[DFT (r2SCAN)] Cu4GeHg2S8Si in No. 6, +0.5% axial strain in the [100] direction (remark: without LO-TO splitting): highest phonon wavenumber at q = 0 (without LO–TO splitting) = 500 cm-1
[PET-OMat-S (machine-learned potential)] Cu4Hg in No. 87, ε = +2% along [110], all other strain components zero (remark: without LO-TO splitting): highest phonon wavenumber at q = 0 (without LO–TO splitting) = 178 cm-1
[PET-OMat-S (machine-learned potential)] Hg3BeSe2Te2 in Pmm2 (remark: without LO-TO splitting): highest phonon wavenumber at q = 0 (without LO–TO splitting) = 430 cm-1
[PET-OMat-S (machine-learned potential)] LuZr3 in No. 123 (remark: without LO-TO splitting): highest phonon wavenumber at q = 0 (without LO–TO splitting) = 160 cm-1
[HSE06+D3] RuO4 in C2/c, at 6 GPa (remark: without LO-TO splitting): highest phonon wavenumber at q = 0 (without LO–TO splitting) = 1049 cm-1
[DFT (PBEsol)] TiZnZr in No. 107, same cell size and shape as ZrTiAg (remark: without LO-TO splitting): highest phonon wavenumber at q = 0 (without LO–TO splitting) = 217 cm-1
[DFT (PBEsol)] Zn5SSe4 in R3m (remark: without LO-TO splitting): highest phonon wavenumber at q = 0 (without LO–TO splitting) = 315 cm-1
[vdW-DF3-opt2] hexagonal BN, shear strain of +3% between the [1-100] and [0001] directions (remark: doubtful: the differences between the cells may be largely numerical noise or rounding; without LO-TO splitting): highest phonon wavenumber at q = 0 (without LO–TO splitting) = 1348 cm-1 [experimental value: unstrained BN (hexagonal, AA' stacking, P63/mmc): highest zone-centre phonon 1366 cm⁻¹ (Raman spectroscopy)]
[MACE-MPA-0 (machine-learned potential)] InNi6Ta in No. 123 (remark: without LO-TO splitting): highest phonon wavenumber at q = 0 (without LO–TO splitting) = 244 cm-1
[DFT (PBEsol)] BeCu2BrCl3 in Cm, -1.6% biaxial strain in the (010) plane (remark: without LO-TO splitting): highest phonon wavenumber at q = 0 (without LO–TO splitting) = 549 cm-1
[DFT (r2SCAN)] CdPbS2Sn4Te4 in No. 8 (remark: without LO-TO splitting): highest phonon wavenumber at q = 0 (without LO–TO splitting) = 255 cm-1
[PET-OMAD-S (machine-learned potential)] NaIrSe2 in R-3m (remark: without LO-TO splitting): highest phonon wavenumber at q = 0 (without LO–TO splitting) = 213 cm-1
[DFT (PBEsol)] H4PtSr2 in No. 139, -2% (001) biaxial strain (remark: without LO-TO splitting): highest phonon wavenumber at q = 0 (without LO–TO splitting) = 1990 cm-1
[DFT (PBEsol)] Al5Ga3P8 in No. 156 (remark: without LO-TO splitting): highest phonon wavenumber at q = 0 (without LO–TO splitting) = 471 cm-1
[SevenNet-l3i5 (machine-learned potential)] BiCoS in No. 31, +1.5% (010) biaxial strain (remark: without LO-TO splitting): highest phonon wavenumber at q = 0 (without LO–TO splitting) = 266 cm-1
[PET-OMat-S (machine-learned potential)] C6VZr5 in No. 164 (remark: without LO-TO splitting): highest phonon wavenumber at q = 0 (without LO–TO splitting) = 661 cm-1
[DFT (r2SCAN)] Li2Rb2SeTe in No. 74, +2% axial strain in the [001] direction (remark: without LO-TO splitting): highest phonon wavenumber at q = 0 (without LO–TO splitting) = 338 cm-1
[PET-OMAD-S (machine-learned potential)] AgCuSb in No. 216 (remark: without LO-TO splitting): highest phonon wavenumber at q = 0 (without LO–TO splitting) = 173 cm-1
[hybrid DFT (HSE06)] Ba3Nb2O9Sr in No. 164 (remark: without LO-TO splitting): highest phonon wavenumber at q = 0 (without LO–TO splitting) = 846 cm-1
[r2SCAN+rVV10] TiMnTe4 in P-3m1, at 0.5 GPa (remark: without LO-TO splitting): highest phonon wavenumber at q = 0 (without LO–TO splitting) = 275 cm-1
[DFT (PBEsol)] In5As4Sb in I-4m2 (remark: without LO-TO splitting): highest phonon wavenumber at q = 0 (without LO–TO splitting) = 217 cm-1
[DFT (PBEsol)] AsI6InRb2 in No. 146, under an applied pressure of 1 GPa (remark: without LO-TO splitting): highest phonon wavenumber at q = 0 (without LO–TO splitting) = 135 cm-1
[DFT (PBEsol)] AuGaS2 in No. 166 (remark: without LO-TO splitting): highest phonon wavenumber at q = 0 (without LO–TO splitting) = 441 cm-1
[DFT (PBEsol)] Cd2Pb2S3Se in No. 166 (remark: without LO-TO splitting): highest phonon wavenumber at q = 0 (without LO–TO splitting) = 243 cm-1